DFT results

DFT (r2SCAN) predicts that Mo$_{4}$Ti [R-3m, #166] has an incompressibility of 238 GPa.
hybrid DFT (HSE06) predicts that AlZn$_{2}$AgO$_{4}$ [I-42m, #121] (temperature: 300) has a lattice thermal conductivity along the c axis at 300 K (BTE, HSE06) of 5.13 W/mK.
DFT (r2SCAN) gives arsenopyrite-type RhSb$_{2}$ a κ$_{L}$ along the highest-κ direction at 300 K (r2SCAN, BTE) of 17.82 W/mK and an increase in κ$_{L}$ from natural abundance to isotopically pure at 300 K in r2SCAN of 1.19 %.
DFT (r2SCAN) gives IrTh$_{3}$Te$_{2}$ [P4/mmm, #123] (remark: the magnetic order is undecided) a maximum magnetic moment on an individual atom of 0.22 μ_B, a volume magnetization μ$_{0M}$ of 0.08 T, a modulus of the electron spin polarization P(E$_{F}$) of 21 % and an E(lowest non-FM order) − E(FM) of 3 meV per magnetic atom.
r2SCAN, from the Fermi surface predicts that CuBaAs [P6$_{3}$/mmc, #194] has an average plasma frequency ω$_{p}$ of 0.83 eV.
In the lab, ScLaO3 (Pnma) shows a density of 5.786 g/cm³ (perovskite, from unit-cell volume). DFT (r2SCAN) predicts that orthorhombic perovskite ScLaO$_{3}$ has a mass per unit volume of 5.78 g/cm³, a formation energy with respect to competing phases of -63 meV atom⁻¹ and a cohesive energy per atom of 7.13 eV per atom.
DFT (r2SCAN) predicts that a (11-20)-oriented Zn$_{16}$AgY$_{2}$ surface [R3m, #160] has an E$_{surf}$ of 1.2 J m-2.
Boltzmann equation in PET-OMat, on a structure that the potential relaxed and DFT didn't gives CoLaN$_{3}$ [C2/m, #12] (temperature: 300) a mean frequency-normalised phonon linewidth at 300 K from MLIP-based Boltzmann transport of 8.21 %.
As measured, MnTe (NiAs type, P63/mmc) has a smallest direct gap of 1.3 eV (approximate). hybrid DFT (HSE06) predicts that NaCl-type MnTe has a theoretical E$_{g}$ (direct) of 1.86 eV.
r2SCAN+U, at 300 K with vibrations gives Cu$_{2}$Ba$_{4}$O$_{7}$ [P2$_{1}$/c, #14] a r2SCAN+U volume at 300 K including vibrational effects of 16.31 Å3/atom.
ensemble Monte Carlo (on r2SCAN's valleys corrected by HSE06) gives MgCa$_{2}$BaSi$_{2}$O$_{8}$ [P-3, #147] a drop in electron drift velocity from its peak to its value at twice the peak field of 46 %, a maximum of the electron velocity–field curve of 1.59 10⁷ cm/s, an applied field needed to bring electrons to 90% of their highest drift velocity of 460 kV/cm, a Monte Carlo electron mobility along the field of 64 cm²/Vs, a threshold field E$_{th}$ for peak electron velocity of 620 kV/cm and an average electron energy at 300 kV/cm of 0.068 eV.
DD-r2SCANH with spin-orbit coupling gives ZnCdHg$_{2}$S$_{4}$ [I-42m, #121] a theoretical bandgap energy of 1.6 eV.
PBEsol, for the best-conducting or the mean polarisation predicts that Zn$_{3}$Ni$_{12}$Hf [Im-3m, #229] (wavelength: 633, thickness: 10) (remark: above a zero of ε1 at 1.18 eV that is too damped to count) has a first plasmon energy E$_{p}$ (best-conducting or mean polarisation) of 11.91 eV.
hybrid DFT (HSE06) gives MgCu$_{2}$SiSe$_{2}$S$_{2}$ [Pmn2$_{1}$, #31] a theoretical bandgap energy of 2.5 eV.
Measurements on BaO (Fm-3m) find a highest zone-centre phonon of 146 cm⁻¹ (infrared TO mode). r2SCAN0 gives NiAs-type BaO (remark: without LO-TO splitting) a highest phonon wavenumber at q = 0 (without LO–TO splitting) of 448 cm⁻¹.
the bands' velocities (r2SCAN, with PBEsol's spin-orbit correction) predicts that VHfP [Pnma, #62] has a r²SCAN intraband plasma frequency with spin-orbit coupling correction, if any of 2.60 eV.
Boltzmann equation in r2SCAN predicts that CaCu2O4 [I41/a] has a Wigner coherence term as a fraction of the total lattice thermal conductivity at 300 K (r2SCAN, Boltzmann transport) of 1.96 %, a highest-to-lowest directional ratio of lattice thermal conductivity κ$_{l}$ at 300 K obtained by solving the BTE with r2SCAN force constants of 1.33, a r2SCAN BTE phonon thermal conductivity κ$_{ph}$ in the direction of poorest heat conduction at 300 K of 15.01 W/mK, a mean relative phonon linewidth at 300 K (BTE, r2SCAN) of 0.96 % and a Tr(κ$_{L}$)/3 (r2SCAN, T = 300 K) of 16.67 W/mK.
G0W0@r2SCAN (with r2SCAN's spin-orbit coupling added) gives CdMg$_{3}$Se$_{4}$ [P-43m, #215] a theoretical minimum direct band gap (G0W0+SOC) of 3.62 eV and a theoretical minimum direct gap minus fundamental gap from G0W0 with spin-orbit coupling of 0.00 eV.
hybrid DFT (HSE06) gives CaZrB$_{2}$O$_{6}$ [R-3, #148] a 300 K lattice thermal conductivity (LTC) along a from the Peierls–Boltzmann equation using HSE06 of 7.72 W/mK, a lattice thermal conductivity κ$_{b}$ at 300 K from HSE06 BTE calculations of 7.72 W/mK, a lattice thermal conductivity along the c axis at 300 K (BTE, HSE06) of 4.84 W/mK, a MFP below which phonons contribute 50% of κ$_{lat}$ at 300 K (HSE06, BTE) of 22.9 nm, an isotopically pure mean κ$_{L}$ at 300 K (HSE06, BTE) of 6.92 W/mK and a Γ$_{4ph}$/Γ$_{total}$ of heat-carrying modes (300 K, BTE, HSE06) of 5.3 %.
Meep, on r2SCAN+rVV10 with the gap of HSE06 gives Sc2GeTe4 [P2/m] a metalens zone efficiency at 633 nm of 9.7 %.
Meep, on r2SCAN+rVV10 predicts that Pd$_{2}$HgTe$_{3}$ [P-3m1, #164] has an ER of the wire-grid polarizer (WGP) at 365 nm of 16.6 dB and a transmission of the wire grid at 365 nm of 61 %.
Boltzmann equation in the hybrid HSE06 gives WTiNiO$_{6}$ [P4$_{2}$nm, #102] (temperature: 300, grain: 50) (remark: without scattering by spins) an average lattice thermal conductivity at 300 K from the Boltzmann transport equation (HSE06) of 4.68 W/mK, a min. principal κ$_{L}$ (300 K, BTE, HSE06) of 4.20 W/mK, a highest-to-lowest directional ratio of lattice thermal conductivity κ$_{l}$ at 300 K obtained by solving the BTE with HSE06 of 1.28 and a κ$_{l}$,avg (HSE06, T = 300 K, grain size 50 nm) of 2.8 W/mK.
PBEsol, with independent particles gives Hg$_{3}$AgY$_{4}$ [I4/mmm, #139] (gap: HSE06, wavelength: 365, period: 100, width: 30, height: 150) a film n at 365 nm of 2.13 and a k$_{film}$(365 nm) of 2.67.
Boltzmann equation in r2SCAN predicts that orthorhombic perovskite InBiO$_{3}$ [Pna2$_{1}$, #33] has a Wigner coherence term as a fraction of the total lattice thermal conductivity at 300 K (r2SCAN, Boltzmann transport) of 14.84 %, a highest-to-lowest directional ratio of lattice thermal conductivity κ$_{l}$ at 300 K obtained by solving the BTE with r2SCAN force constants of 1.19, a r2SCAN BTE phonon thermal conductivity κ$_{ph}$ in the direction of poorest heat conduction at 300 K of 2.82 W/mK, a mean relative phonon linewidth at 300 K (BTE, r2SCAN) of 4.06 % and an average lattice thermal conductivity at 300 K from the Boltzmann transport equation with r2SCAN of 3.05 W/mK.
Meep, on r2SCAN predicts that GdMnSi [P4/nmm] has a dense-line contrast of the mask of 95.2 % and a mask-induced best-focus difference between two pitches of 7.3 nm.
DFT (r2SCAN) predicts that the (111) surface of MgHgZn2O4 [I-42m] (remark: may be polar) has an E$_{surf}$ of 1.2 J m-2.
DFT (r2SCAN) gives SrMg4Ni [Pmma] a V/N of 24 Å3/atom.
DFT (r2SCAN) gives MoCu$_{6}$O$_{8}$ [Pm-3, #200] a modulus of rigidity of 42 GPa and an elastic modulus of 117 GPa.
hybrid DFT (HSE06) gives AlHg$_{2}$CuS$_{4}$ [I-4, #82] a 300 K lattice thermal conductivity (LTC) along a from the Peierls–Boltzmann equation using HSE06 of 1.40 W/mK, a lattice thermal conductivity κ$_{b}$ at 300 K from HSE06 BTE calculations of 1.40 W/mK, a lattice thermal conductivity along the c axis at 300 K (BTE, HSE06) of 1.26 W/mK, a MFP below which phonons contribute 50% of κ$_{lat}$ at 300 K (HSE06, BTE) of 86.9 nm, an isotopically pure mean κ$_{L}$ at 300 K (HSE06, BTE) of 1.36 W/mK and a Γ$_{4ph}$/Γ$_{total}$ of heat-carrying modes (300 K, BTE, HSE06) of 33.1 %.
DFT (r2SCAN) gives Co$_{2}$Dy$_{3}$Ge$_{4}$ [C2/m, #12] an incompressibility of 100 GPa.
HSEsol gives MgCsP [P4/nmm, #129] a ΔE$_{f}$ of -0.7 eV per atom.
phonons alone in PBEsol, at 300 K gives La$_{3}$AsS$_{2}$ [Immm, #71] an electron λ$_{mfp}$(300 K) of 9.6 nm.